Ag2Ta4O11 (R-3c); HSE06 hybrid DFT; calculated band gap 4.2 eV [lab value: band gap = 3.9 eV (powder)]
HgZn2Se3 (Cc); HSE06 hybrid DFT; calculated band gap 1.4 eV